Cd2In2O5 (P63/mmc) by MACE-MPA-0 (machine-learned potential) -> incompressibility 117 GPa
Cs2I6SnZn (No. 83) by PET-OMat-S (machine-learned potential) -> C44 6.84 GPa
GeNb (No. 225) by DFT-PBEsol -> atomic volume 17.5 Å³ per atom
SrCaSn2O6 (Fm-3m) by HSE06@PBE -> calculated Eg 3.32 eV
GeO4Zr (No. 65), uniaxial strain ∥ [100]: +3% by HSE06@PBE -> calculated Eg 3.13 eV
ordered Ga0.5Al0.5Sb (No. 115) by GW (G0W0@PBEsol) -> calculated Eg 1.02 eV
Pd2Si2Th (No. 139) by AM05 -> atomic volume 17.4 Å³ per atom
O6Pb2RuTi (No. 25), at the lattice parameters of Ba2TiRuO6 by DFT (LDA) (remark: doubtful) -> magnetization M 0.00 Bohr magnetons per atom
Suzuki phase F8Li6Mg by DFT-PBEsol -> volumetric mass density 2.662 g/cm^3, mean nearest-neighbor separation 1.994 Å, length of lattice vector a 8.162 Å, average distance from the F site to the atoms in its nearest-neighbour shell 2.028 Å
LuS4V (No. 141), uniaxial strain ∥ [110]: -2% by RPBE -> effective mass of electrons 0.54 m_e
N2SiZn (No. 156) by DFT-PBE -> effective mass of electrons 0.21 m_e
baddeleyite (O2Zr) by DFT-PBE -> calculated Eg 3.66 eV [lab value: band gap 5.5 eV]
In4SSeTe2 (No. 156) by PET-OMat-S+D3(BJ) (machine-learned potential) -> incompressibility 28 GPa
L12 PdAu3 (Pm-3m), -1.5% uniaxial strain along [001] by DFT-PBEsol (remark: doubtful) -> mean density of states in a window of roughly ±0.2 eV centred on EF 0.321 states/eV per atom
SSn, two-dimensional (2D) nanosheet by DFT-PBE -> in-plane ⟨Y2D⟩ 23.94 N/m
Zn2PbTe3 (P3m1) by rev-vdW-DF2 -> calculated minimum direct band gap 1.242 eV